## Zr3S4Te2 (P3m1)
rVV10 results
atomic volume: 25.8 A^3/atom

## trigonal Ga3Al3TeSe2S3 (P31m)
r²SCAN+rVV10 results
atomic volume: 24.3 A^3/atom

## monoclinic Lu4N2Te2Se (C2/m)
r²SCAN+D3(BJ) results
atomic volume: 23.0 A^3/atom

## cubic AgTeF6 (Fm-3m), +0.8% biaxial strain in the (111) plane
r²SCAN results
atomic volume: 19.9 A^3/atom

## tetragonal Ni2Au (I4/mmm)
EAM (force field) results
atomic volume: 13.0 A^3/atom

## SiTe2 (Ibam)
vdW-DF3-opt1 results
atomic volume: 32.8 A^3/atom

## rhombohedral Cd3ZnS2Te2 (R3m)
Stillinger-Weber (force field) results
atomic volume: 27.8 A^3/atom

## rhombohedral Sn5SSe2Te2 (R3m)
r²SCAN results
atomic volume: 29.1 A^3/atom

## rhombohedral MgZnO2 (R-3m), -0.8% uniaxial strain along [0001]
MACE-MPA-0 (machine-learned potential) results
atomic volume: 9.9 A^3/atom

## cubic YAuAgMg (F-43m)
WC results
atomic volume: 20.2 A^3/atom

## orthorhombic Nb2O5 (Ama2)
HSE03 results
atomic volume: 22.6 A^3/atom
experiment: Nb2O5 (C2/c): volume 11.91 Å³/atom (diffraction)

## monoclinic Si4Ge3Sn (Cm)
MACE-MPA-0 (machine-learned potential) results
atomic volume: 23.9 A^3/atom

## SrMgIn2 (Fm-3m)
PBEsol results
atomic volume: 26.7 A^3/atom

## tetragonal Rb2AgIrCl6 (I4/m)
LDA results
atomic volume: 23.1 A^3/atom

## Zn4SbPN6 (Cm)
PBEsol results
atomic volume: 11.6 A^3/atom

## tetragonal Zr2PN (P4/mmm)
PBEsol results
atomic volume: 15.0 A^3/atom

## monoclinic InGa3P4 (Pm)
r²SCAN results
atomic volume: 21.6 A^3/atom

## CdCl2 (P42/mnm)
PBEsol results
atomic volume: 24.9 A^3/atom
experiment: CdCl2 (R-3m): volume 24.94 Å³/atom (diffraction)

## tetragonal Sr2BiCl2 (I4/mmm)
HSE06 results
atomic volume: 32.7 A^3/atom

## tetragonal CsRbZnTe (I-4m2)
PBEsol results
remark: doubtful: two programs disagree under PBEsol
atomic volume: 39.8 A^3/atom

## tetragonal Y2Zr2Zn3Cd (I4mm)
r²SCAN results
atomic volume: 21.2 A^3/atom

## trigonal In2Ga2S3Se (P3m1), at 3 GPa
r²SCAN+rVV10 results
atomic volume: 22.9 A^3/atom

## rhombohedral Hf3Te2Se (R32)
PET-OMat-S (machine-learned potential) results
atomic volume: 22.3 A^3/atom

## BaMnSO (P21/m), +1% biaxial strain in the (010) plane
r²SCAN+rVV10 results
atomic volume: 20.1 A^3/atom